{"formula": "Mo2WNbS5Se3", "case": "sheet, both in-plane lattice constants changed by +2%", "xc": "vdW-DF-cx", "mean density of states in a window of roughly ±0.2 eV centred on EF [states/eV per atom]": 0.289}
{"formula": "SrCl2", "sg": "Pnnm", "lab value": "SrCl2 (Fm-3m): volume = 28.30 Å³/atom (diffraction)", "xc": "PET-OMAD-S (machine-learned potential)", "atomic volume [Å^3/atom]": 32.5}
{"formula": "Ga3ScO6", "sg": "#146", "case": "uniaxial strain ∥ [11-20]: +1.5%", "xc": "PBE", "c-axis length [Å]": 13.79, "mass density [g/cm^3]": 5.497, "mean nearest-neighbour (NN) spacing [Å]": 1.964, "smallest first-neighbour distance of gallium [Å]": 1.942, "longest Ga–neighbour distance in the first coordination sphere [Å]": 2.165}
{"formula": "Mg4H7F", "sg": "#38", "xc": "GW (G0W0 from PBE)", "calculated smallest direct gap [eV]": 7.108}
{"formula": "ordered MgSn0.5Ge0.5O3", "sg": "#8", "case": "(100) biaxial strain, ε = -1.6%", "xc": "MACE-MPA-0 (machine-learned potential)", "atomic volume [Å^3/atom]": 12.0}
{"formula": "Ga2NAs", "sg": "#156", "case": "uniaxial strain ∥ [11-20]: +2%", "xc": "r2SCAN", "mean density of states in a window of roughly ±0.2 eV centred on EF [states/eV per atom]": 0.115}
{"formula": "ordered GaAs0.8Sb0.2", "sg": "#160", "case": "(10-10)-plane biaxial strain: -3%, cell clamped out of plane", "xc": "PBE", "calculated band gap Eg [eV]": 0.00}
{"formula": "Ni6B2Pb5", "sg": "#189", "xc": "PBE", "net spin moment [μ_B/atom]": 0.00}